Simulation summary

According to r2SCAN+rVV10, rhombohedral Cs3AsTe3 in #160 has a net magnetic moment of 0.00 μB/atom.

According to GGA-PBEsol, Nb2IrAl3 in P63/mmc has a net magnetic moment of 0.00 μB/atom.

According to Eliashberg theory (on r2SCAN's linear response, with PBEsol's spin-orbit correction), rhombohedral ordered Ta0.5Nb0.5C in #166 has a coherence length without defects in r2SCAN, with any correction for spin-orbit coupling of 44 nm, a product of λ and the phonons' mean square energy in r2SCAN, with any correction for spin-orbit coupling of 1264 meV² and a logarithmic mean energy of the phonons that couple in r2SCAN, with any correction for spin-orbit coupling of 22.9 meV.

At the HSE level, tetragonal ordered Ga0.75Al0.25N in #121 shows a calculated band gap of 3.62 eV. As measured, Ga0.75Al0.25N (alloy, P63mc) has a band gap of 3.95 eV (film, 106 nm, 300 K, spectroscopic ellipsometry).

According to r²SCAN, monoclinic TlMn4O8 in #8 (remark: the magnetic order is undecided) has a largest atomic moment of 3.14 μB, a magnetisation of 0.08 T and a lead of parallel spins over the best other order of -26 meV per magnetic atom.

According to r²SCAN, tetragonal Sc2O in #141 has a formation energy of -2.14 eV/atom.

According to r2SCAN+U, monoclinic La2FeMoO6 in #14 has a volume of 12.9 Å³/atom.

According to r²SCAN, SnMo5O8 in P21/c has a formation energy of -1.80 eV/atom.

According to HSE, tetragonal ZnSnTeO6 in #102 (temperature: 300) has a lattice thermal conductivity along c at 300 K by the Boltzmann equation in HSE06 of 14.46 W/(m K).

At the HSE level, cubic TaPtAl in #216 (temperature: 300) shows a lattice thermal conductivity along c at 300 K by the Boltzmann equation in HSE06 of 62.39 W/(m K).

At the r²SCAN level, the (10-10) surface of Pb3Sb4O9 in R3 shows a surface energy of 0.19 J/m2.

According to r2SCAN+rVV10, hexagonal BiPd3Te2 in #194 has a calculated band gap of 0.00 eV.